Calculated properties

r2SCAN+D4 predicts that the (0001) surface of 9R elemental lithium (R3̄m) (5.0 Å thick film) has a computed electronic band gap of 0.0 eV. When bulk Li (R-3m) is measured, the band gap is 0 eV (a metal, no gap).